DFT results

crystal  symmetry  system  lab value  theory  remark  result
Fe-Pd-Cu compound FePd<sub>2</sub>Cu  P4/mmm, #123  (110) surface plane, t<sub>film</sub> = 5.8 Å  -  hybrid DFT (HSE06)  -  calculated bandgap 0.00 eV
cinnabar (HgS)  P3<sub>2</sub>21, #154  -  band gap 2.0 eV  hybrid DFT (HSE06)  -  calculated widest band gap in the vicinity of the Fermi level 2.285 eV; calculated HOMO-LUMO energy gap ΔE<sub>HL</sub> 2.285 eV
ordered Cd<sub>0.6</sub>Zn<sub>0.4</sub>S<sub>0.6</sub>Se<sub>0.4</sub>(100) surface  Imm2, #44  t<sub>film</sub> = 4.0 Å  -  HISS  -  calculated smallest direct gap 3.301 eV
Nb-W-Ir-Co compound NbWIr<sub>3</sub>Co<sub>3</sub>  Amm2, #38  -  -  PBEsol+DMFT  -  long-time d-shell moment in the paramagnet (maximum over sites) 0.312 Bohr magnetons; maximum equal-time d-shell moment 1.716 Bohr magnetons
iron arsenide (FeAs<sub>4</sub>)  C2/m, #12  Se<sub>As</sub> (next to 3 As and 1 Fe), 1-in-24 replacement  -  DFT (r2SCAN)  -  lattice parameter a 10.31 angstrom; b 3.769 angstrom; lattice constant c 4.964 angstrom; ⟨d⟩ from the doped site to its 4 NNs 2.518 angstrom; lattice volume change on a per-atom basis 0.756 %
ordered Cd<sub>0.8</sub>Hg<sub>0.2</sub>S<sub>0.2</sub>Se<sub>0.8</sub>  Imm2, #44  neutral Se<sub>i</sub>, 30-atom supercell, elemental reference states  -  hybrid DFT (HSE06)  doubtful: it includes the strain energy of another functional's geometry  defect formation enthalpy ΔH<sub>f</sub> 1.68 eV
ordered ZnTe<sub>0.4</sub>S<sub>0.2</sub>Se<sub>0.4</sub>  P1, #1  -  -  DFT (PBEsol)  -  calculated widest band gap in the vicinity of the Fermi level 1.262 eV; calculated HOMO-LUMO energy gap ΔE<sub>HL</sub> 1.262 eV
Mo-Ru-Al compound MoRu<sub>4</sub>Al<sub>3</sub>  I4/mmm, #139  (100) surface plane, t<sub>film</sub> = 8.5 Å  -  HISS  -  density of states within about 0.2 eV of the Fermi energy 0.363 states/eV per atom